First-principles data

Crystal, Space group, System, measured, Theory, Remark, Formation enthalpy [eV per atom]
LaAg2In2, I4/mmm, -, -, HSE06 hybrid DFT, doubtful: it includes the strain energy of another functional's geometry, -0.4
AgAuIn4, P-6m2, 3 + 3 superlattice, -, HSE06 hybrid DFT, -, -0.1
ScTi3P2, I4mm, -, -, r2SCAN meta-GGA, -, -1.2
CuPdTe2Se2, "P2/m, No. 10", "(1,1) superlattice", -, SevenNet-0 (machine-learned potential), -, -0.2
SnCu2, "Pnma, No. 62", -, -, r2SCAN meta-GGA, doubtful: it includes the strain energy of another functional's geometry, 0.1
In2Ga2P2AsSb, P-4, 2 + 2 superlattice, -, HSE06 hybrid DFT, -, -0.3
trititanium aluminide, "P6_3/mmc, No. 194", -, "formation enthalpy -96 kJ/mol, or -0.25 eV/atom", r2SCAN meta-GGA, -, -0.3
TaNbN2, Pmm2, 2 + 2 superlattice, -, HSE06 hybrid DFT, doubtful: it includes the strain energy of another functional's geometry, -1.3
AgPSe, "Pnma, No. 62", -, -, HSE06 hybrid DFT, doubtful: it includes the strain energy of another functional's geometry, -0.1
TiHfCN, C2/m, -, -, PET-OMAD-S (machine-learned potential), -, -1.5
CoFeRu4Sc6, "Pmma, No. 51", "(2,2) superlattice", -, PET-OMat-S (machine-learned potential), -, -0.4
PtInSi, P4/nmm, -, -, r2SCAN meta-GGA, -, -0.5
Ni3Cr, "P4/mmm, No. 123", -, -, RPA@r²SCAN, -, 0.0
Rh4La2Si4ON, "P4/nmm, No. 129", "(2,2) superlattice", -, r2SCAN meta-GGA, -, -1.4
AgKCsF5, "Pmmm, No. 47", "(3,3) superlattice", -, DFT (PBEsol), -, -2.0
In2BrCl, "Pmmn, No. 59", "(2,2) superlattice", -, DFT-LDA, doubtful: it includes the strain energy of another functional's geometry, -0.9
Rb2AlGaS4, Pm, 2 + 2 superlattice, -, DFT (PBEsol), -, -1.2
SrBaOTe, "Pma2, No. 28", "(2,2) superlattice", -, DFT (PBEsol), -, -2.3
KCsCAs2, "C2/m, No. 12", "(4,4) superlattice", -, HSE06 hybrid DFT, -, 0.0
ZnCdCa2Se2S2, "Pm, No. 6", "(2,2) superlattice", -, HSE06 hybrid DFT, -, -1.3
BaHOCl, "P6_3mc, No. 186", -, BaCl2Ba(OH)2 (phase not stated): formation enthalpy -1824.4 kJ/mol (298 K), MACE-MPA-0 (machine-learned potential), -, -2.3
MoReB2, "I-4m2, No. 119", "(1,1) superlattice", -, HSE06 hybrid DFT, doubtful: it includes the strain energy of another functional's geometry, -0.3
CaSrRb2AsP, "Pm, No. 6", "(2,2) superlattice", -, HSE06 hybrid DFT, -, -0.8
HgZnAs2P2, "R3m, No. 160", "(1,1) superlattice", -, WC, doubtful: it includes the strain energy of another functional's geometry, 0.2
AuAg2, "P-3m1, No. 164", -, -, DFT-LDA, -, 0.0
LaYTa2O8, P2, 1 + 1 superlattice, -, r2SCAN meta-GGA, -, -3.6
SnInCo, "P4/mbm, No. 127", "(1,1) superlattice", -, DFT (PBEsol), -, -0.1
ZnNiPdHf, "F-43m, No. 216", -, -, MACE-MPA-0 (machine-learned potential), -, -0.5
B2 GaRh, "Pm-3m, No. 221", -, "formation enthalpy -146 kJ/mol (give or take 0.024, by direct synthesis calorimetry)", PET-MAD-S 1.6 (machine-learned potential), -, -0.7
Y3PTe2, "P-3m1, No. 164", -, -, DFT-LDA, doubtful: it includes the strain energy of another functional's geometry, -1.6
A15 AuV3, -, -, -, WC, doubtful: it includes the strain energy of another functional's geometry, -0.1
Mg2Y3Al, P-3m1, -, -, DFT (PBEsol), -, -0.2